DFT results

Mg$_{3}$Ag (P6$_{3}$/mmc, No. 194) | GGA-PBE (remark: doubtful: the k-mesh, or the interpolation on it, may be too coarse) | N(E$_{F}$): 0.278 states/eV per atom
TlInAsBr (Fmmm, No. 69), under biaxial strain of +2% in the (100) plane | r²SCAN+rVV10 | N(E$_{F}$): 0.114 states/eV per atom
CaZrSi2 (Amm2), on the lattice of SrZrSi2 | GGA-PBEsol | N(E$_{F}$): 0.467 states/eV per atom | Fermi velocity averaged over the Fermi surface: 4.372 10⁵ m/s
CrFeZnIn (P4mm, No. 99), at the lattice parameters of CrFeZnAl | GGA-PBE | N(E$_{F}$): 0.787 states/eV per atom | Fermi velocity averaged over the Fermi surface: 2.024 10⁵ m/s | spin polarization near the Fermi level: -53.74 % | highest spin moment of any atom: 2.483 μB
simple cubic Sb, external pressure of 0.5 GPa | PW91 | N(E$_{F}$): 0.487 states/eV per atom | Fermi velocity averaged over the Fermi surface: 15.96 10⁵ m/s
PtIr$_{3}$GeSi$_{3}$ (Pm, No. 6) | GGA-PBE | N(E$_{F}$): 0.239 states/eV per atom
Co (Fm-3m) | GGA-PBE | N(E$_{F}$): 1.240 states/eV per atom | Fermi velocity averaged over the Fermi surface: 3.709 10⁵ m/s | spin polarization near the Fermi level: -74.63 % | G$_{H}$: 101.9 GPa | Hill Young's modulus E$_{H}$: 263.4 GPa | single-crystal elastic constant C11: 293.3 GPa; vs expt.: Young's modulus 199.7 GPa (β (fcc), 298 K), C11 225 GPa (298 K); Co (hcp (A3), P63/mmc): shear modulus 79.92 GPa
Ta$_{2}$GeC (P3m1, No. 156) | r²SCAN+SOC | N(E$_{F}$): 0.412 states/eV per atom | Fermi velocity averaged over the Fermi surface: 4.142 10⁵ m/s
RuFe3Sn4 (R3) | r²SCAN | N(E$_{F}$): 0.491 states/eV per atom | spin polarization near the Fermi level: -18.72 % | highest spin moment of any atom: 2.183 μB
TaMoCN (P3m1, No. 156) | optB88-vdW | N(E$_{F}$): 0.254 states/eV per atom | Fermi velocity averaged over the Fermi surface: 3.492 10⁵ m/s
NbAl$_{2}$ (Fddd, No. 70) | GGA-PBE | N(E$_{F}$): 1.098 states/eV per atom
4H-Cu | GGA-PBE | N(E$_{F}$): 0.295 states/eV per atom | Fermi velocity averaged over the Fermi surface: 9.949 10⁵ m/s
VN (Fm$\bar{3}$m, No. 225), external pressure of 9 GPa | r²SCAN | N(E$_{F}$): 0.781 states/eV per atom | Fermi velocity averaged over the Fermi surface: 4.823 10⁵ m/s
WTiN2 (P3m1) | GGA-PBEsol | N(E$_{F}$): 0.562 states/eV per atom
Au (Im-3m) | SCAN | N(E$_{F}$): 0.273 states/eV per atom | Fermi velocity averaged over the Fermi surface: 14.65 10⁵ m/s | single-crystal elastic constant C11: 163.2 GPa | single-crystal elastic constant C12: 168.8 GPa | single-crystal elastic constant C44: 57.35 GPa
rock salt CdTe | r²SCAN | N(E$_{F}$): 0.420 states/eV per atom | Fermi velocity averaged over the Fermi surface: 4.307 10⁵ m/s | G$_{H}$: 22.26 GPa | Hill Young's modulus E$_{H}$: 58.64 GPa | single-crystal elastic constant C11: 90.06 GPa | single-crystal elastic constant C12: 35.21 GPa; vs expt.: CdTe (F-43m): shear modulus 14.2 GPa; CdTe (zincblende, F-43m): Young's modulus 37 GPa
Cu1 Mg1 O2 (R-3m) | r²SCAN | N(E$_{F}$): 1.009 states/eV per atom | Fermi velocity averaged over the Fermi surface: 1.162 10⁵ m/s | spin polarization near the Fermi level: -100 % | highest spin moment of any atom: 0.657 μB
MoN (P6$_{3}$/mmc, No. 194) | PBE+rVV10L | N(E$_{F}$): 0.374 states/eV per atom
CoIr$_{3}$Sn$_{4}$ (R3, No. 146) | RPBE | N(E$_{F}$): 0.199 states/eV per atom
Cs$_{2}$ZrF$_{4}$Br$_{2}$ (P4/mmm, No. 123) | GGA-PBEsol | N(E$_{F}$): 0.390 states/eV per atom | single-crystal elastic constant C11: 71.65 GPa | single-crystal elastic constant C12: 18.73 GPa | single-crystal elastic constant C13: 5.02 GPa | single-crystal elastic constant C33: 17.25 GPa | single-crystal elastic constant C44: 6.36 GPa
Ta2MoCd (Fm-3m) | GGA-PBEsol | N(E$_{F}$): 0.260 states/eV per atom | Fermi velocity averaged over the Fermi surface: 2.462 10⁵ m/s
rock-salt HfN (Fm-3m) | optB86b-vdW | N(E$_{F}$): 0.309 states/eV per atom | Fermi velocity averaged over the Fermi surface: 10.83 10⁵ m/s
FeTi$_{2}$S$_{2}$Se$_{2}$ (C2/m, No. 12) | PW91 | N(E$_{F}$): 0.526 states/eV per atom
SiSn (Fm-3m) | GGA-PBE | N(E$_{F}$): 0.547 states/eV per atom | Fermi velocity averaged over the Fermi surface: 12.71 10⁵ m/s